DFT results

CCsFO3Pb [P-6m2] was studied in HSE06, where its computed largest eigenvalue gap in the neighborhood of the Fermi level equals 4.724 eV and its computed energy separation between the highest filled and lowest empty states equals 4.724 eV. In the lab, it shows a band gap of 4.15 eV.
Within evGW@r2SCAN, P replacing O (site 2 of 4) in barium tellurate [P21/c] (sublattice concentration 1/32) is found to have a computed largest eigenvalue gap in the neighborhood of the Fermi level of 3.467 eV and a computed energy separation between the highest filled and lowest empty states of 3.467 eV.
Within HSE06+D3(BJ), a neutral vacant Hf site (site 1 of 2) in ordered HfSnS3.5Se0.5 [P3m1] (36-atom host supercell) is found to have a computed largest eigenvalue gap in the neighborhood of the Fermi level of 1.486 eV and a computed energy separation between the highest filled and lowest empty states of 1.486 eV.
In replacing Cd (site 1 of 3) in Cd6S5Se [P-4m2] (sublattice concentration 1/12) was studied in AK13, where its computed largest eigenvalue gap in the neighborhood of the Fermi level equals 2.152 eV and its computed energy separation between the highest filled and lowest empty states equals 0.000 eV.
Within r2SCAN, a neutral vacant P site in Al2InNP2 [Imm2] (30-atom host supercell) is found to have a computed largest eigenvalue gap in the neighborhood of the Fermi level of 0.700 eV and a computed energy separation between the highest filled and lowest empty states of 0.318 eV.
Al substituting for Pt in PtBr2I2 [C2/m] (1 in 5) was studied in r2SCAN+rVV10, where its computed largest eigenvalue gap in the neighborhood of the Fermi level equals 0.641 eV and its computed energy separation between the highest filled and lowest empty states equals 0.000 eV.
Within HSE06, Bi replacing Ag in chalcopyrite silver aluminum disulfide (sublattice concentration 1/8) is found to have a computed largest eigenvalue gap in the neighborhood of the Fermi level of 1.338 eV and a computed energy separation between the highest filled and lowest empty states of 1.181 eV. In the lab, undoped AgAlS2 (chalcopyrite, I-42d) shows a band gap of 3.13 eV.
Sn substituting for As in chalcopyrite MgSiAs2 [I-42d] (12.5% Sn) was studied in HSE06, where its computed largest eigenvalue gap in the neighborhood of the Fermi level equals 0.585 eV, its computed energy separation between the highest filled and lowest empty states equals 0.585 eV, its total magnetization of the cell equals 1 μB and its largest on-site spin moment equals 0.208 μB. As measured, undoped MgSiAs2 (I-42d) has a band gap of 1.83 eV.
Within mBJ, Sr substituting for K (12-fold site) in K3Zn2F7 [I4/mmm] (1 in 6) is found to have a computed largest eigenvalue gap in the neighborhood of the Fermi level of 6.568 eV and a computed energy separation between the highest filled and lowest empty states of 0.000 eV.
Sn replacing Tl in CrVO4-type thallic phosphate (sublattice concentration 1/6) was studied in HSE06, where its computed largest eigenvalue gap in the neighborhood of the Fermi level equals 2.292 eV and its computed energy separation between the highest filled and lowest empty states equals 0.000 eV.
A neutral Cd vacancy (next to 4 Se) in MgCd5S2Se4 [R3] (24-atom cell) was studied in B3LYP (remark: doubtful: the moment doesn't fit the electron count, so bands are partly filled on this k-mesh), where its computed largest eigenvalue gap in the neighborhood of the Fermi level equals 1.469 eV, its computed energy separation between the highest filled and lowest empty states equals 0.000 eV, its total magnetization of the cell equals 1 μB and its largest on-site spin moment equals 0.445 μB.
Within HSE06, Rb2KAg3Sb2 [R-3m] is found to have a computed largest eigenvalue gap in the neighborhood of the Fermi level of 1.849 eV and a computed energy separation between the highest filled and lowest empty states of 1.849 eV.
In5Al2As7 [P1] was studied in mBJ, where its computed largest eigenvalue gap in the neighborhood of the Fermi level equals 1.074 eV and its computed energy separation between the highest filled and lowest empty states equals 1.074 eV.
Within HSE06, Tl substituting for Hg in Hg3AsS4Br [P63mc] (1 in 12) is found to have a computed largest eigenvalue gap in the neighborhood of the Fermi level of 1.017 eV and a computed energy separation between the highest filled and lowest empty states of 0.000 eV. Measurements on undoped Hg3AsS4Br (P63mc) find a band gap of 2.43 eV (optical absorption).
Within LDA, stannite Cu2ZnGeS4 [I-42m] is found to have a computed largest eigenvalue gap in the neighborhood of the Fermi level of 0.411 eV and a computed energy separation between the highest filled and lowest empty states of 0.411 eV. In experiments on Cu2ZnGeS4 (I-42m), the band gap is 2.25 eV (stannite, 300 K, direct).
Within MS-B86bl, Pb substituting for Cu in Cu2CdSnSeTe3 [Cm] (1 in 8) is found to have a computed largest eigenvalue gap in the neighborhood of the Fermi level of 0.212 eV and a computed energy separation between the highest filled and lowest empty states of 0.000 eV.